| Compound | Symmetry | Case | Theory | Remark | Result | experimental value |
|---|---|---|---|---|---|---|
| Zr2HfSiO8 | Cmm2, #35 | - | mBJ | - | hole mass (harmonic mean over directions) 2.721 m_e | - |
| hydrogen | Cmmm, #65 | +0.75% shear strain between [010] and [100] | GW (G0W0 from LDA) | - | calculated smallest direct gap 14.71 eV | unstrained H2 (P63/mmc): band gap 14.5 eV (vacuum-ultraviolet absorption) |
| 8H-zinc sulfide | P6_3mc, #186 | -2% biaxial strain in the (0001) plane | GGA-PBEsol | - | mean electron mass 0.17 electron masses | unstrained ZnS (hexagonal (C6v)): electron mass 0.28 m_e (single crystal) |
| CuFeV4O12 | P-1, #2 | +0.5% uniaxial strain along [100] | CHGNet 0.3.0 (machine-learned potential) | - | energy relative to the unstrained cell 0.036 meV/atom; uniaxial stress, positive in tension 0.184 GPa | - |
| Co5Pt3SiGe3 | P3m1, #156 | - | GGA-PBEsol | - | calculated band gap 0.0 eV | - |
| sodium tetrachlorobismuthate | - | nanosheet, +4% biaxial strain in its plane | PBEsol+D3 | - | ionization potential 7.4 eV | - |
| ScTaPd6 | P4/mmm, #123 | +1.5% uniaxial strain along [110] | PET-OMat-S (machine-learned potential) | - | volume 16 Å³ per atom | - |
| K3Mo2O7I | P63/mmc | - | PET-OMat-S (machine-learned potential) | - | shear modulus (Hill average) 7.28 GPa; Young's modulus (Hill average) 19.69 GPa; elastic constant C11 28.34 GPa; elastic constant C12 15.01 GPa; elastic constant C13 13.02 GPa; elastic constant C33 74.35 GPa | - |
| Bi2Sb4Te9 | P-3m1, #164 | -1.5% biaxial strain in the (0001) plane | PBE+D3(BJ) | - | energy relative to the unstrained cell 3.204 meV/atom; mean in-plane stress, positive in tension -1.058 GPa | - |
| Na2SrSnO4 | P-6m2, #187 | -1.6% uniaxial strain along [0001] | PBE+D3(BJ) | - | calculated band gap 0.3 eV | - |
| demicheleite-(Br) (bismuth sulfobromide) | - | - | r²SCAN+D3(BJ) | - | volume 27 Å³ per atom | volume 26.00 Å³/atom (diffraction) |
| PZT 50/50 | Pmm2, #25 | +2.25% biaxial strain in the (010) plane | LDA | - | volume 14 Å³ per atom | - |
| Zr3PtS8 | R-3m, #166 | -3% biaxial strain in the (11-20) plane, other dimensions held | GGA-PBE | doubtful: the gap is so narrow that the bands may be inverted | hole mass (harmonic mean over directions) 0.514 m_e | - |
| GeSSe | - | nanosheet, on the lattice of SnSSe | GGA-PBEsol | - | mean electron mass 0.32 electron masses | - |
| rocksalt titanium carbide | Fm-3m, #225 | - | LDA | - | volume 10 Å³ per atom | volume 10.13 Å³/atom (diffraction) |
| wurtzite zinc selenide | P6_3mc, #186 | -1% biaxial strain in the (0001) plane | optB88-vdW | - | volume 24 Å³ per atom | unstrained ZnSe (P63mc): volume 22.39 Å³/atom (diffraction) |
| Ga5P4As | I-4m2, #119 | - | SevenNet-0 (machine-learned potential) | - | elastic constant C44 33.62 GPa; Poisson's ratio (Hill average) 0.320; Vickers hardness (empirical estimate) 4.328 GPa; longitudinal speed of sound in a polycrystal 5.043 km/s; transverse speed of sound in a polycrystal 2.594 km/s; elastic Debye temperature 311.8 K | - |
| Ag2InGaTe4 | Fmm2 | +3.6% uniaxial strain along [010], other dimensions held | PET-OMAD-S (machine-learned potential) | - | energy relative to the unstrained cell 8.652 meV/atom; uniaxial stress, positive in tension 2.330 GPa | - |
| Cs2RbBr3 | I4/mmm, #139 | - | GGA-PBEsol | - | volume 45 Å³ per atom | - |
| α-TiNBr | Pmmn | -0.75% biaxial strain in the (001) plane | PBE+D3(BJ) | - | energy relative to the unstrained cell 1.545 meV/atom; mean in-plane stress, positive in tension -1.765 GPa | - |
| ZnIn2GeO6 | I4/m, #87 | - | r²SCAN+rVV10 | - | calculated band gap 0.5 eV | - |
| GeZrO3 | Pm-3m, #221 | - | GGA-PBE | - | lowest optical phonon at the zone centre (negative if imaginary) -231.6 cm⁻¹ | - |
| FeCoPdNi | Pmmm, #47 | -3% uniaxial strain along [100], other dimensions held | EAM (force field) | - | energy relative to the unstrained cell 6.706 meV/atom; uniaxial stress, positive in tension -5.913 GPa | - |
| W2MoSi6 | C222, #21 | -1.6% biaxial strain in the (100) plane | r²SCAN | - | volume 13 Å³ per atom | - |
| YScTa2O8 | C2, #5 | - | RPBE | - | calculated band gap 3.8 eV | - |
| Sc5InN6 | P2/m | - | GGA-PBEsol | - | hole mass (harmonic mean over directions) 0.417 m_e | - |
| Gd3CrSb5 | P6_3/mcm, #193 | - | PBE+U | - | energy of formation -0.7 eV per atom | - |
| TiNiSb | F-43m, #216 | - | SevenNet-0 (machine-learned potential) | - | longitudinal speed of sound in a polycrystal 5.195 km/s; transverse speed of sound in a polycrystal 2.468 km/s; elastic Debye temperature 317.9 K | - |
| Cd3MgZn2O6 | P31m, #157 | - | r²SCAN+rVV10 | - | calculated smallest direct gap 0.715 eV | - |
| MgMn6Ga3As3 | P-6m2, #187 | +2.4% biaxial strain in the (0001) plane | GGA-PBE | - | calculated band gap 0.0 eV | - |
| TiTaRuAl | P4mm, #99 | on the lattice of TiTaRuCo | GGA-PBEsol | - | density of states within about 0.2 eV of the Fermi level 1.044 states/eV per atom; mean Fermi velocity 1.879 10⁵ m/s | - |
| Pb2CGe | R3m, #160 | - | GGA-PBE | - | volume 26 Å³ per atom | - |